[PET-OMAD-S+D3(BJ) (machine-learned potential)] monoclinic I₂NbP₂Sc [Pm, monoclinic]: bulk elastic modulus = 31 GPa
[vdW-DF-cx] trigonal CGePb₄ [P3m1, trigonal]: ΔHf = 0.58 eV/atom
[DFT (PBEsol)] rhombohedral Ga₄I₇ [R3̄m, rhombohedral], at the lattice parameters of Ga₄Br₇: harmonic average of the effective mass of holes over crystal directions = 0.623 m_0
[PET-OMAD-S (machine-learned potential)] orthorhombic C₂HfN₂Ti₃ [Pmm2, orthorhombic], +3% [010] uniaxial strain: energy difference ΔE with respect to the unstrained lattice = 13.71 meV atom⁻¹, uniaxial stress (+ tensile, − compressive) = 13.63 GPa
[PBE+D3] trigonal Te [P3121]: lowest zone-center optical phonon frequency (negative if imaginary) = 79.43 1/cm
[PBE+D4] monoclinic F₃Li₂Na [P2/m, monoclinic] (remark: doubtful: it includes the strain energy of another functional's geometry): ΔHf = -2.86 eV/atom
[DFT (PBEsol)] monoclinic C₅Mo₂W₃ [Cm, monoclinic], +1.5% (100) biaxial strain: unit-cell parameter a = 7.503 Å, length of lattice vector b = 2.943 Å, cell parameter along the c axis = 9.988 Å, D_calc = 12.72 g/cm^3, average distance from each atom to its closest neighbor = 2.177 Å, minimum first-shell distance around Mo = 2.179 Å
[DFT (r2SCAN)] monoclinic LiMoO₈P₂ [P2₁/c, monoclinic]: magnetic moment = 0.08 Bohr magnetons per atom
[DFT (PBE)] rhombohedral Al₅Ta [R3̄c, rhombohedral]: volume per atom = 16.3 Å^3/atom
[DFT (PBEsol)] monoclinic CdH₂O₂ [Cm, monoclinic]: theoretical band gap = 1.57 eV [experimental value: CdH2O2 (P-3m1): band gap = 4.45 eV (nanostructure, 40 nm, optical absorption)]
[DFT (PBE)] tetragonal O₆SbSr₂V [P4/mmm, tetragonal]: volume per atom = 12.9 Å^3/atom
[rev-vdW-DF2] monoclinic Ge₃O₈Si [C2/m, monoclinic], -2.4% strain along [001], no Poisson relaxation: harmonic average of the effective mass of holes over crystal directions = 1.329 m_0
[DFT (PBEsol)] B3 zinc monoxide: unit-cell parameter a = 4.559 Å, D_calc = 5.706 g/cm^3, average distance from each atom to its closest neighbor = 1.974 Å [experimental value: a = 4.47 Å (zinc-blende); ZnO (P63mc): density = 5.606 g/cm³ (bulk)]
[DFT (PBEsol)] tetragonal scheelite bismuth vanadium tetraoxide, +1.5% [110] uniaxial strain: energy difference ΔE with respect to the unstrained lattice = 1.230 meV atom⁻¹, uniaxial stress (+ tensile, − compressive) = 2.219 GPa
[rev-vdW-DF2] tetragonal niobium oxide trichloride [P4₂/mnm, tetragonal], under 1.5 GPa pressure: volume per atom = 21.1 Å^3/atom [experimental value: NbOCl3 (P42/mnm) at ambient pressure: volume = 23.40 Å³/atom (diffraction)]
[DFT (PBEsol)] tetragonal stannic sulfide [P4₂/mnm, tetragonal]: volume per atom = 23.3 Å^3/atom
[HSE06@PBE] SnF4 [I4/mmm], at 2 GPa: theoretical minimum vertical band gap = 5.733 eV
[DFT (PBE)] Bi₂Sb₂Se₃Te₃, two-dimensional crystal (remark: doubtful): ionization potential = 5.69 eV
[DFT (PBE)] orthorhombic BeCdSe₂Te₂Zn₂ [Cmm2, orthorhombic]: volume per atom = 26.2 Å^3/atom
[PBE+D3(BJ)] hexagonal MoS₂Se₂W [P6̄m2, hexagonal]: elastic stiffness coefficient c13 = 11.77 GPa, elastic stiffness coefficient c33 = 66.35 GPa, elastic stiffness coefficient c44 = 22.51 GPa
[DFT (LDA)] τ-manganese aluminum: magnetic moment = 1.15 Bohr magnetons per atom
[DFT (LDA)] AlTaO4 [P1] (remark: doubtful: it includes the strain energy of another functional's geometry): ΔE relative to the Cmc21 configuration = -119.8 meV atom⁻¹
[GFN1-xTB (tight binding)] orthorhombic MoSe₈W₃ [Pmm2, orthorhombic], +1.2% [010] uniaxial strain: volume per atom = 19.3 Å^3/atom
[DFT (PBEsol)] orthorhombic CoFe₂Pt [Pmmm, orthorhombic]: volume per atom = 12.2 Å^3/atom